DFT results

Task: estimate the r2SCAN result for Ag2BiO4 [P43].
Answer: average volume per atom 13 Å³/atom

Task: estimate the r2SCAN result for trigonal CsHf2LuN6Sc2 [P-3m1].
Answer: average volume per atom 14 Å³/atom

Q: What does r2SCAN+rVV10 give for tetragonal B2BaS [P4/nmm]?
A: The average volume per atom is 19 Å³/atom.

Task: estimate the r2SCAN result for FeNi3Si4 [R3].
Answer: average volume per atom 11 Å³/atom

Task: estimate the r2SCAN+U result for tetragonal As2NiO4 [P42/mbc].
Answer: average volume per atom 14 Å³/atom

Q: What does r2SCAN give for monoclinic dicalcium ruthenate [P21/c]?
A: The average volume per atom is 13 Å³/atom.
Experimentally, Ca2RuO4 (Pbca) has a volume of 12.69 Å³/atom (diffraction).

Task: estimate the r2SCAN+rVV10 result for hexagonal Bi6C14Cs2Pb [P6/m].
Answer: average volume per atom 23 Å³/atom

Task: estimate the r2SCAN+rVV10 result for trigonal CaO6Ru2 [P-31m].
Answer: average volume per atom 12 Å³/atom

Task: estimate the r2SCAN result for tetragonal CdMgTe2 [P-4m2].
Answer: average volume per atom 34 Å³/atom

Q: What does r2SCAN give for cubic B6FeIr8Ni12Re2 [Fm-3m]?
A: The average volume per atom is 11 Å³/atom.

Q: What does r2SCAN+U give for monoclinic Ni3O6Rh2 [C2/m]?
A: The average volume per atom is 10 Å³/atom.

Task: estimate the r2SCAN result for monoclinic lead dioxide [P2/m].
Answer: average volume per atom 15 Å³/atom
Measurements on PbO2 (P42/mnm) find a volume of 13.88 Å³/atom (diffraction).